DFT results

When Al1 N2 Y1 (#164) is calculated with GGA-PBEsol, the average volume per atom is 11.3 Å3/atom.
When Li2 Pd7 Pt7 (#8) is calculated with GGA-PBE, the average volume per atom is 15.0 Å3/atom.
When Co6 Nb1 Ta1 (#123) (+1.6% equibiaxial strain in (001)) is calculated with GGA-PBEsol, the average volume per atom is 11.8 Å3/atom.
We ran DFT-LDA on thallium indium selenide (TlInSe<sub>2</sub>) (#140) and found that its C33 is 87.01 GPa, its C44 is 15.61 GPa, its Poisson's ratio (Hill) is 0.295, its isotropic aggregate V<sub>P</sub> is 2.777 km/s, its polycrystalline transverse sound velocity is 1.498 km/s and its Debye temperature from elastic constants is 168.4 K. As measured, it has a C33 of 83.54 GPa (single crystal, ultrasonic pulse-echo overlap) and a C44 of 11.88 GPa (single crystal, ultrasonic pulse-echo overlap).
We ran DFT-LDA on tantalum disilicide (TaSi<sub>2</sub>) (#70) and found that its DOS(E<sub>F</sub>) is 0.319 states/eV per atom.
When Al1 Br2 Cl2 Cu1 (#8) (+1% strain applied along the [010] axis) is calculated with DFT-LDA, the calculated band gap is 1.34 eV. Experiment gives unstrained Al1 Br2 Cl2 Cu1 (alloy, P-42c) an optical gap of 4.39 eV (diffuse reflectance onset).
We ran r2SCAN meta-GGA on Se2 Te3 Zn5 (#12) and found that its ρ<sub>calc</sub> is 6.591 g cm⁻³, its mean nearest-neighbor separation is 2.654 Å, its lattice constant a is 12.46 Å, its unit cell dimension b is 5.568 Å, its length of lattice vector c is 8.837 Å and its β (conventional cell) is 134.5 °.
When Ta3Hf2C5 (C2/m) (on the lattice of Ta3Ti2C5) is calculated with GGA-PBE, the DOS within ~0.2 eV of E<sub>F</sub> is 0.252 states/eV per atom.
When an ultrathin sheet of gallium monoselenide (GaSe) is calculated with r2SCAN+D3(BJ), the mean 2D Young's modulus is 79.06 N/m.
When C2 Si1 Sn3 (#156) is calculated with rVV10 (remark: doubtful), the DOS within ~0.2 eV of E<sub>F</sub> is 0.280 states/eV per atom.
When Ge9Si5 (R3m) (-1.6% biaxial strain in the (0001) plane) is calculated with Tersoff (force field), the total energy per atom referenced to zero strain is 6.987 meV/atom and the ⟨σ<sub>∥</sub>⟩ (tension positive) is -3.302 GPa.
When Hg1 S1 Te2 Zn2 (#156) is calculated with GGA-PBEsol, the average volume per atom is 26.9 Å3/atom.
We ran GGA-PBEsol on F2 Hf1 Te1 (#123) (-1% equibiaxial strain in (001)) and found that its length of lattice vector c is 5.478 Å, its ρ<sub>calc</sub> is 6.318 g cm⁻³, its mean nearest-neighbor separation is 2.208 Å, its shortest Hf–X distance (X in the first shell) is 2.032 Å, its longest Hf bond length in the first coordination shell is 2.032 Å and its out-of-plane strain normal to (001) is 0.105 %.
We ran GGA-PBE on Ti2HgN2 (P4mm) and found that its DOS within ~0.2 eV of E<sub>F</sub> is 0.515 states/eV per atom.
When cesium monosilicide (CsSi) (#142) is calculated with GGA-PBEsol, the calculated minimum direct band gap is 1.087 eV.
We ran vdW-DF-C09 on Co5 Cu1 Te8 (#216) and found that its DOS within ~0.4 eV of E<sub>F</sub> is 0.570 states/eV per atom.